At the DFT (PBE) level, Ga3PAs2 in I-4m2 (in the In3PAs2 lattice) (remark: doubtful) shows an elastic constant C44 of 29.60 GPa, a Poisson's ratio (Hill average) of -0.020, a longitudinal speed of sound in a polycrystal of 3.783 km/s, a transverse speed of sound in a polycrystal of 2.701 km/s and an elastic Debye temperature of 284.9 K.

At the DFT (PBEsol) level, ZnPdTi2 in P4/mmm shows a lattice constant a of 3.189 Å, a lattice constant c of 5.941 Å, a density of 7.353 g/cm³ and a mean distance to the nearest neighbour of 2.696 Å.

At the DFT (PBE) level, Fe7Ni in Im-3m (-0.8% biaxial strain in the (111) plane) shows a density of states within about 0.2 eV of the Fermi level of 0.999 states/eV per atom, a spin polarisation near the Fermi level of -19.29 %, a largest spin moment on one atom of 2.544 μB, an energy relative to the unstrained cell of 1.710 meV/atom and a mean in-plane stress, positive in tension of -2.747 GPa.

At the MS2 level, ordered InSe0.25S0.75 in Pm (under +3.6% shear between [001] and [010]) shows a hole mass (harmonic mean over directions) of 0.332 m_e.

At the CHGNet 0.3.0 (machine-learned potential) level, rhombohedral GeTe (biaxial ε_∥ = +1.6%, (11-20) plane) (remark: doubtful) shows a volume of 27.3 Å³ per atom. When unstrained GeTe (Fm-3m) is measured, the volume is 27.27 Å³/atom (diffraction).

At the PET-OMAD-S (machine-learned potential) level, wurtzite CdSe in P63mc (+1.2% biaxial strain in the (0001) plane) shows an energy relative to the unstrained cell of 2.059 meV/atom and a mean in-plane stress, positive in tension of 0.962 GPa.

At the DFT (PBE) level, Li2AsPS6 in Cm (+1% biaxial strain in the (100) plane) shows a mean electron mass of 2.26 electron masses.

According to r2SCAN meta-GGA, AsI3 in R-3 (at 2 GPa) has a hole mass (harmonic mean over directions) of 0.776 m_e.

At the DFT (PBEsol) level, BaSrNb2O6 in Fm-3m shows a density of states within about 0.2 eV of the Fermi level of 0.250 states/eV per atom, a shear modulus (Hill average) of 91.79 GPa, a Young's modulus (Hill average) of 237.0 GPa, an elastic constant C11 of 363.7 GPa, an elastic constant C12 of 101.3 GPa and an elastic constant C44 of 72.02 GPa.

At the DFT (PBE) level, hexagonal GaN (biaxial ε_∥ = -1.2%, (11-20) plane) (remark: without LO-TO splitting) shows a top optical phonon of 671 cm⁻¹. In experiments on unstrained GaN (P63mc), the highest zone-centre phonon is 692 cm⁻¹ (300 K, inelastic x-ray scattering).

According to DFT-LDA, γ-CuI in F-43m has a calculated band gap of 0.98 eV. Measurements on CuI (F-43m) find a band gap of 3.0 eV (approximate).

According to MACE-MPA-0 (machine-learned potential), ordered Mg0.25Cd0.75O in P3m1 has a volume of 15.8 Å³ per atom.

At the DFT (PBE) level, Ta2Nb5C7 in C2/m (C2/m order with 33% unlike pairs) shows a volume of 11.2 Å³ per atom.

According to DFT (PBE), CO2 in P6_222 has an energy relative to the P6422 structure of 0.00 meV/atom.

According to MACE-MPA-0 (machine-learned potential), CrLiAsCl in P3m1 has a shear modulus (Hill average) of 18.47 GPa, a Young's modulus (Hill average) of 48.11 GPa, an elastic constant C11 of 68.11 GPa, an elastic constant C12 of 31.94 GPa, an elastic constant C13 of 23.33 GPa and an elastic constant C33 of 72.35 GPa.

According to DFT-LDA, MnP-type VAs (biaxial ε_∥ = +1%, (010) plane) has a density of states within about 0.2 eV of the Fermi level of 0.637 states/eV per atom.

According to revPBE, FeCoB2 in P21/m (+4.5% uniaxial strain along [001]) has a net moment of 0.29 μB per atom.

According to r2SCAN+D3(BJ), Sb2S3 in C2/m has a calculated band gap of 1.05 eV. In experiments on Sb2S3 (orthorhombic), the band gap is 1.7 eV (0 K, approximate).

At the DFT (PBEsol) level, ordered Hf0.5Ti0.5Si in Pmc2_1 (ε_[100] = +1.2%, uniaxial) shows a longest distance from Hf to its first shell of neighbours of 2.828 Å and a mean transverse strain of -0.346 %.

At the r2SCAN meta-GGA level, Mo3Nb3C4 in P4mm (pressurized to 2.5 GPa) shows a volume of 12.2 Å³ per atom.

At the PBE+D3(BJ) level, Sb2Se2Te in R-3m shows a volume of 27.9 Å³ per atom. Experimentally, Sb2Se2Te (R3m) has a volume of 28.79 Å³/atom (diffraction).

According to PW91, CrBO3 in R-3c (AFM stacking of FM (0001) layers) has a calculated band gap of 1.57 eV.

At the DFT (PBEsol) level, a two-dimensional crystal of ordered Ge0.5Sn0.5I2 (both in-plane lattice constants changed by +1.5%) shows a calculated smallest direct gap of 2.300 eV.

According to DFT (PBE), MnCdSSe in P3m1 (AFM stacking of FM (10-10) layers) has a net moment of 0.00 μB per atom.

According to DFT (PBE), layered hexagonal AlN (+1.5% equibiaxial strain in (10-10), other strain components zero) has an energy relative to the unstrained cell of 6.019 meV/atom and a mean in-plane stress, positive in tension of 6.264 GPa.

At the DFT-LDA level, 2H-WSe2 in P6_3/mmc shows a volume of 19.5 Å³ per atom. In the lab, WSe2 (P63/mmc) shows a volume of 20.26 Å³/atom (diffraction).

According to PET-OMat-S (machine-learned potential), SnCdSeTe in P4/nmm (remark: doubtful: it includes the strain energy of another functional's geometry) has an energy of formation of -0.36 eV per atom.

At the MACE-MPA-0 (machine-learned potential) level, CdTi4P4S in I4/mmm shows a volume of 19.3 Å³ per atom.

According to DFT (PBE), NiFeP in Pm has a lattice constant a of 5.800 Å, a lattice constant b of 3.390 Å, a lattice constant c of 5.831 Å, a density of 7.284 g/cm³, a mean distance to the nearest neighbour of 2.231 Å and a β of the conventional cell of 119.8 °.

According to DFT (PBEsol), ordered Ga0.5Al1.5S3 in Cm has a volume of 18.6 Å³ per atom.

At the HSE06 hybrid DFT level, cubic perovskite SnCsI3 (ε_[001] = +2%, uniaxial) shows a calculated smallest direct gap of 0.817 eV.

According to AM05, B2 AlCo (biaxial ε_∥ = +1%, (110) plane) (remark: without LO-TO splitting) has a top optical phonon of 348 cm⁻¹.